Simulation summary

calcium niobium oxide (Ca2Nb2O7) (C2/m), (110) surface plane, 5.5 Å thick layer / PBEsol / surface energy: 0.77 J/m²
intermetallic Pt3Cu5 (Cmmm), Li_Cu (site 1 of 3), sublattice concentration 1/20 / r2SCAN / density of states within about 0.4 eV of the Fermi level: 0.635 states/eV per atom
intermetallic Zr4ZnIn (110) (C2/m), 10.9 Å thick layer / PBEsol / work function: 4.01 eV
yttrium indium selenide (YInSe3) (P21/m), (100) surface plane, 13.9 Å thick layer / rSCAN / ionization potential: 5.91 eV
yttrium iridium oxide (Y3IrO) (Cmcm), (100) surface plane, 5.5 Å thick layer / HSE06 / density of states within about 0.2 eV of the Fermi level: 0.643 states/eV per atom
InAlPAs (I212121), neutral P vacancy, 32-atom cell, from the pure elements / SevenNet-l3i5 (machine-learned potential) / formation energy: 2.85 eV
Ga8AsSb7 (P2), neutral Sb vacancy (site 1 of 3), 32-atom cell / HSE06 / calculated gap between filled and empty levels: 0.000 eV
lanthanum manganese rhodium phosphide (La2Mn3RhP4) (P-4m2), vanadium on the Mn site (site 3 of 3), sublattice concentration 1/9 / WC (remark: doubtful: it includes the strain energy of another functional's geometry) / substitution energy: -0.15 eV
SrMgCdSbBi (Cm) / AM05 (remark: doubtful: it includes the strain energy of another functional's geometry) / energy of mixing from SrMg2SbBi and SrCd2SbBi in the P3m1 structure: -7.163 meV/atom
La5Cu4Zn (P4/mmm), (110) surface, 10.2 Å film / r2SCAN / work function: 2.80 eV
VS2 (Cmce), sheet, 1 layer / mBEEF / ionization potential: 6.55 eV
CoPdZn2 (P4/mmm) / PBEsol / formation energy: -0.27 eV per atom
cesium neodymium sulfide (CsNdS2) (R-3m) / PBEsol / net magnetic moment: 0.75 μB per atom
intermetallic CaCuZnAl (R3m) / rev-vdW-DF2 / density of states within about 0.4 eV of the Fermi level: 0.429 states/eV per atom
barium gold zinc phosphide (Ba3Au2Zn2P4) (P-3m1), Cu_Zn, sublattice concentration 1/8 / r2SCAN / substitution energy: 0.47 eV
AgGaP2S6 (C2), isolated sheet, 2 monolayers / TASK / electron affinity: 3.89 eV
AuAg2 (Immm), (100) surface, 10.0 Å film / HSE06 (remark: doubtful: it includes the strain energy of another functional's geometry) / surface energy: 0.95 J/m²
Ca2AuO2Br (11-20) (R-3m), 9.4 Å thick layer / r2SCAN / ionization potential: 4.32 eV
barium mercury tin sulfide (BaHgSnS4) (Ama2) / HSE06 / calculated widest gap near the Fermi level: 2.930 eV / calculated gap between filled and empty levels: 2.930 eV [experiment: band gap = 2.77 eV (powder)]
strontium aluminum telluride (SrAl2Te4) (P4/nbm), (101) surface plane, 7.7 Å thick layer / LDA / electron affinity: 3.61 eV
ordered Zr0.75Ti0.25Te2, isolated sheet / vdW-DF2 / work function: 5.16 eV
barium iridium boride (BaIr2B2) (I4/mmm), C_B, sublattice concentration 1/10 / vdW-DF (remark: doubtful: it includes the strain energy of another functional's geometry) / substitution energy: 1.68 eV
CuAl2-type AgIn2 (100), 10.2 Å thick layer / r2SCAN / mean distance to the nearest neighbour: 2.849 Å / distance between the film's outermost nuclei: 8.417 Å / shortest distance between two atoms: 2.829 Å
intermetallic SrCa8Pd6 (R-3) / PBEsol / density of states within about 0.4 eV of the Fermi level: 0.449 states/eV per atom
intermetallic Ni6MnFe5 (Cm) / MEAM (force field) / transverse speed of sound in a polycrystal: 2.779 km/s / elastic Debye temperature: 411.1 K
intermetallic NbRu2Fe (110) (P4/mmm), 6.6 Å thick layer / mBEEF / net magnetic moment: 0.94 μB per atom
intermetallic Ca2Zn3Al (P63/mmc) / PET-MAD-S 1.6 (machine-learned potential) / formation energy: -0.35 eV per atom
layered perovskite Sr2RuO4 (I4/mmm) / HSE06 / calculated band gap: 0.00 eV
intermetallic FeRh2Sn (100) (I4/mmm), 4.1 Å thick layer / SOGGA (remark: doubtful: it includes the strain energy of another functional's geometry) / surface energy: 2.05 J/m²
CsRb2LaF6 (C2/m), (010) surface, 14.0 Å film / vdW-DF3-opt1 / calculated smallest direct gap: 5.054 eV
Fe3Co2Pt4 (C2/m), (001) surface, 15.0 Å film / PBEsol / surface energy: 2.42 J/m²
SnSSe (P63mc), Se_i[0], 24-atom supercell / r2SCAN+rVV10 / calculated widest gap near the Fermi level: 0.417 eV / calculated gap between filled and empty levels: 0.000 eV [experiment: SnSSe (alloy, P-3m1): band gap = 1.59 eV (nanostructure, diffuse reflectance)]